DFT results

rev-vdW-DF2 run on Ga3B3N5P in P3m1, trigonal, on the lattice of Ga3B3N5As finished: computed E_g^dir = 0.299 eV
BLYP run on rocksalt InN, on the lattice of ZrN (remark: doubtful: the gap is so narrow that the bands may be crossed or inverted) finished: computed E_g^dir = 0.951 eV [lab value: unstrained InN (P63mc): band gap = 0.7 eV (300 K, direct)]
rSCAN run on GaS, freestanding sheet finished: computed E_g^dir = 3.103 eV
GW (G0W0 from PBE) run on H in P63/mmc, hexagonal finished: computed E_g^dir = 14.64 eV [lab value: H2 (solid, P63/mmc): optical gap = 11.1 eV (solid hydrogen, absorption edge, approximate)]
HSE06@PBE run on WSeTe in P63mc, hexagonal, +2% uniaxial strain along [11-20] finished: computed E_g^dir = 1.818 eV
vdW-DF-cx run on WMoS2Se2 in Pm, monoclinic, +3% biaxial strain in the (001) plane, other dimensions held finished: computed E_g^dir = 1.097 eV [lab value: WMoS2Se2 (alloy, P63/mmc): optical gap = 1.74 eV (nanostructure, UV-Vis absorbance)]
WC run on SrMn2O4 in Fddd, orthorhombic, on the lattice of CaMn2O4 finished: computed E_g^dir = 1.446 eV
r2SCAN run on cubic LaGaO3 finished: computed E_g^dir = 4.095 eV [lab value: LaGaO3 (Pnma): band gap = 4.4 eV]
GW (G0W0 from PBE) run on anatase-type SnO2 finished: computed E_g^dir = 3.935 eV [lab value: SnO2 (P42/mnm): band gap = 3.5 eV (approximate)]
PBE+D3(BJ) run on In4Te2SeS in P3m1 (remark: doubtful: the gap is so narrow that the bands may be crossed or inverted) finished: computed E_g^dir = 0.178 eV
PBE run on Mg2SiO4 in P-3m1, trigonal finished: computed E_g^dir = 4.797 eV [lab value: Mg2SiO4 (forsterite, Pnma): band gap = 8.7 eV (300 K, normal-incidence specular reflectance)]
HSE06 run on LaLuO3 in P3m1, trigonal finished: computed E_g^dir = 6.115 eV [lab value: LaLuO3 (perovskite, Pnma): optical gap = 5.6 eV]
HSE06@PBE run on SnSiO4 in C2221, orthorhombic, +0.8% uniaxial strain along [100] finished: computed E_g^dir = 4.726 eV
HSE06@PBE run on Tl3AsSe3 in R3m, rhombohedral, -2% biaxial strain in the (10-10) plane finished: computed E_g^dir = 1.435 eV [lab value: unstrained Tl3AsSe3 (R3m): band gap = 1.3 eV]
PBEsol run on Pb2ZrSnO6 in Cm, monoclinic, -1.2% biaxial strain in the (001) plane finished: computed E_g^dir = 2.534 eV
LAK run on Pb2OS in P-4m2, tetragonal finished: computed E_g^dir = 1.002 eV
GW (G0W0 from PBE) run on Sb2S3 in R-3m, rhombohedral finished: computed E_g^dir = 0.403 eV [lab value: Sb2S3 (Pnma): smallest direct gap = 1.72 eV (single crystal, optical absorption)]
WC run on HfTiZr2O8 in I-42m, +1.5% uniaxial strain along [001] finished: computed E_g^dir = 3.625 eV
LDA run on Bi5SbSe4Te5 in P3m1, trigonal finished: computed E_g^dir = 0.319 eV
HSE06+D3(BJ) run on Cd4Hg2SSe5 in P3m1, trigonal, +1.6% biaxial strain in the (11-20) plane (remark: doubtful: the step to a band edge, which was taken from another method's bands, may not hold here) finished: computed E_g^dir = 0.592 eV
PBE run on rocksalt LiF, at 2.5 GPa finished: computed E_g^dir = 8.889 eV [lab value: LiF (Fm-3m) at ambient pressure: band gap = 13.6 eV (direct)]
HSE06@PBE run on Al2PAs in R3m, rhombohedral, +1.5% uniaxial strain along [11-20], other dimensions held finished: computed E_g^dir = 2.726 eV
r2SCAN run on SnGeSeTe in R3m, rhombohedral, +3.38% shear strain between [0001] and [1-100] finished: computed E_g^dir = 0.433 eV
SCAN run on Zn2GaAl3O8 in Cm, monoclinic, +1.6% biaxial strain in the (100) plane finished: computed E_g^dir = 2.795 eV